DFT results

Crystal  Symmetry  System  Theory  Remark  Computed min. direct gap [eV]  measured
KLiSnS2  C2/m  at 4 GPa  HSE06  -  2.614  -
Cd2SSe  I4_1/amd  -  HSE06  -  1.507  -
CaMgF4  I4_1/a  -  DSH  -  13.34  -
NaVCl6  R-3  -  PBEsol  -  0.943  -
cesium hexafluorobromate(V)  R-3m  -  r2SCAN+D4  -  4.242  -
AgCuHfSe3  Cmcm  -  HSE06  -  0.989  -
Heusler NbRu2Ga  Fm-3m  -  HISS  doubtful  1.306  -
LuCuOS  R-3m  -  TASK  -  2.685  -
In4AlSb5  I-4  -  GW (G0W0 from HSE06)  -  0.802  -
BaCu2HfTe4  I222  -  HSE06  -  1.937  -
YCuW2O8  P-1  -  GW (G0W0 from HSE06)  -  2.831  -
2H-tungsten(IV) selenide  -  biaxially strained by +4.5% in the (0001) plane  GW (G0W0 from HSE06)  -  1.531  unstrained WSe2 (2H, P63/mmc): smallest direct gap 1.71 eV (77 K, A exciton transition energy, exciton binding not added)
zinc blende magnesium selenide  F-43m  biaxially strained by -0.8% in the (001) plane  HSE06  -  3.652  unstrained MgSe (zincblende, F-43m): band gap 4.0 eV
Al2In2GaN5  R-3m  -  PBEsol  -  1.730  -
CaP  P-6m2  -  optB86b-vdW  -  1.175  -
BiInS3  P2_1/m  biaxially strained by -0.8% in the (010) plane  HSE06  -  2.315  BiInS3 (Pnma): band gap 1.3 eV (film, 500 nm, optical absorption)
AgZnSbO4  I-4  -  HSE06  -  2.287  -
geikielite (magnesium titanium trioxide)  R-3  +3% biaxial strain parallel to (11-20), zero out-of-plane strain  PBEsol+U  -  3.948  unstrained MgTiO3 (geikielite, R-3): band gap 3.7 eV
Ca2TaNO3  Cmcm  -  LDA  -  0.940  -
W3Se2Te4  P3m1  -  r2SCAN+rVV10  -  0.431  -
platinic oxide  R-3m  -  HSE06+D3  -  3.705  -
vacancy-ordered double perovskite Rb2SnCl6  Fm-3m  -1% uniaxial strain along [001]  GW (G0W0 from HSE06)  -  5.637  unstrained Rb2SnCl6 (Fm-3m): optical gap 4.42 eV (powder, diffuse reflectance)
RbLiHgTe  F-43m  -  r²SCAN  -  1.859  -
Pb3SnO6  R-3  -  HSE06  -  2.393  -